First-principles data

Crystal & Space group & System & lab value & Theory & Remark & Result \\
\hline
tetragonal Zr2As & P4/nmm & - & - & PBEsol & - & near-Fermi-level density of states (DOS, window half-width ≈ 0.2 eV) 0.589 states/eV per atom \\
Ti5Ir4Al & P4/mmm & - & - & SCAN+rVV10 & - & near-Fermi-level density of states (DOS, window half-width ≈ 0.2 eV) 0.939 states/eV per atom \\
Te4SbAs3I4 & Cm & - & - & r2SCAN+D3(BJ) & - & theoretical density 5.511 g cm⁻³; avg. NN distance rNN 2.844 angstrom; unit cell dimension a 13.81 angstrom; lattice constant b 8.227 angstrom; c 9.866 angstrom; β (conventional cell) 132.8 ° \\
rhombohedral Sn7Se5Te2 & R-3m & - & - & PBEsol & without LO-TO splitting & top zone-centre optical mode 151 1/cm \\
trigonal Nb2CN & P3m1 & - & - & PET-OMat-S (machine-learned potential) & - & mean atomic volume 14.0 A^3/atom \\
tetragonal ordered Hf0.5Zr0.5GeO4 & I-4m2 & - & - & r2SCAN & - & frequency of the lowest Γ-point optical mode (negative values denote imaginary frequencies) 112.5 1/cm; average κL at 300 K 11.67 W/(m K); in-plane (⊥ c) lattice thermal conductivity at 300 K 11.26 W/(m K); c-axis phonon thermal conductivity κph at T = 300 K 12.50 W/(m K); lattice thermal conductivity (κxx + κyy + κzz)/3 at 300 K with one isotope per element 11.78 W/(m K) \\
cadmoselite (cadmium selenide) & - & (10-10) in-plane biaxial strain of -2% & - & PBEsol & - & E(ε) − E(0) 4.822 meV/atom; half-trace of the in-plane stress tensor (compression negative) -1.364 GPa \\
tetragonal CuMn & P4/mmm & in the MnPd lattice & - & PBEsol+DMFT & - & largest lasting magnetic moment of any d shell in the paramagnetic regime 3.726 μ_B; maximum short-time (τ = 0) d-shell moment 3.830 μ_B \\
monoclinic WNb3S8 & C2/m & - & - & optB86b-vdW & - & near-Fermi-level density of states (DOS, window half-width ≈ 0.4 eV) 0.511 states/eV per atom \\
rhombohedral ordered Ga1.5Al0.5NAs & R3m & - & - & r2SCAN & - & frequency of the lowest Γ-point optical mode (negative values denote imaginary frequencies) 57.02 1/cm \\
rhombohedral ordered Sr0.5Ca1.5Pt3Cu & R3m & - & - & PBEsol & - & mean atomic volume 18.0 A^3/atom \\
orthorhombic V3HfC2N2 & Pmmm & - & - & r2SCAN+SOC & - & formation energy -0.96 eV/atom \\
trigonal ordered Ba0.5Ca0.5ZnSn & P-3m1 & - & - & HSE06 & - & incompressibility 40 GPa \\
tetragonal Mn2CaSi2N & I4/mmm & - & - & HSE06 & not the ground state; doubtful & frequency of the lowest Γ-point optical mode (negative values denote imaginary frequencies) 120.4 1/cm \\
trigonal ordered In0.75Ga0.25P & P3m1 & - & - & PBEsol & without LO-TO splitting & top zone-centre optical mode 356 1/cm \\
orthorhombic barium peroxide & Cmcm & - & BaO2 (I4/mmm): highest zone-centre phonon = 843 cm⁻¹ (powder, Raman) & PET-OMat-S (machine-learned potential) & doubtful: it relaxed to a cell whose proportions differ from the given one's by over 8%; without LO-TO splitting & top zone-centre optical mode 850 1/cm \\
orthorhombic TiLi2K2S4 & C222 & - & - & LDA & doubtful & conduction-band effective mass 1.49 m_0 \\
tetragonal ordered Si0.875Ge0.125 & I-42m & - & - & PET-OMat-S (machine-learned potential) & - & average κL at 300 K 54.17 W/(m K); in-plane (⊥ c) lattice thermal conductivity at 300 K 55.98 W/(m K); c-axis phonon thermal conductivity κph at T = 300 K 50.55 W/(m K); lattice thermal conductivity (κxx + κyy + κzz)/3 at 300 K with one isotope per element 59.33 W/(m K) \\
orthorhombic ordered Mg0.25Cd0.75As2 & C222 & - & - & PBEsol & - & polycrystalline longitudinal sound velocity 3.565 km s⁻¹; isotropic aggregate VS 1.856 km s⁻¹; θD^el 213.1 K \\
tetragonal AlGaBaSe4 & P4/nbm & (001) in-plane biaxial strain of +1.5%, no out-of-plane cell relaxation & - & r2SCAN & - & frequency of the lowest Γ-point optical mode (negative values denote imaginary frequencies) 35.81 1/cm \\
orthorhombic OsOBr2 & Immm & - & - & r2SCAN+rVV10 & - & near-Fermi-level density of states (DOS, window half-width ≈ 0.2 eV) 0.220 states/eV per atom; mean Fermi velocity ⟨vF⟩ 8.156 10⁵ m/s \\
wurtzite magnesium telluride & P6_3mc & uniaxial strain ε = -2% along [11-20] & unstrained MgTe (P63mc): volume = 33.00 Å³/atom (diffraction) & LDA & - & mean atomic volume 32.3 A^3/atom \\
MgCu2GeTeSe3 & Cm & - & - & r2SCAN-L & - & formation energy -0.47 eV/atom \\
orthorhombic Zn3PtCuMg & Amm2 & - & - & r2SCAN & - & near-Fermi-level density of states (DOS, window half-width ≈ 0.4 eV) 0.340 states/eV per atom; frequency of the highest optical mode at Γ in the computed cell 305.1 1/cm; mixing energy relative to MgPt2Zn3 and MgCu2Zn3 in the P6/mmm structure -26.54 meV/atom \\
rhombohedral AlZn3Mg2 & R-3m & - & - & PET-OMAD-S (machine-learned potential) & - & shear modulus (VRH average) 25.51 GPa; isotropic Young's modulus in the Voigt–Reuss–Hill (VRH) scheme 67.90 GPa; C11 104.4 GPa; C12 50.77 GPa; C13 44.64 GPa; C33 114.2 GPa \\
tetragonal Zn2BaGeSi & I4mm & - & - & vdW-DF3-opt2 & - & formation energy -0.38 eV/atom \\
trigonal AlGaNSb & P3m1 & - & - & PBEsol & - & near-Fermi-level density of states (DOS, window half-width ≈ 0.2 eV) 0.341 states/eV per atom \\
TaIrAl & I4mm & - & - & r2SCAN & - & ab-plane ρ × λ 12.20 10⁻¹⁶ Ω m²; c-axis resistivity–mean free path product 10.09 10⁻¹⁶ Ω m² \\
tetragonal TiSc2SiC & P4/mmm & - & - & TASK & - & theoretical bandgap 0.00 eV \\
Pb6HgS6Se & R3m & - & - & PET-OMat-S (machine-learned potential) & doubtful: it relaxed to a cell whose proportions differ from the given one's by over 8%; without LO-TO splitting & top zone-centre optical mode 227 1/cm \\
orthorhombic Co2WTa3 & Fmm2 & (001) in-plane biaxial strain of +1.5% & - & PBEsol & - & frequency of the lowest Γ-point optical mode (negative values denote imaginary frequencies) 85.28 1/cm \\
orthorhombic InScYN3 & Imm2 & - & - & PBEsol & - & conduction-band effective mass 0.38 m_0 \\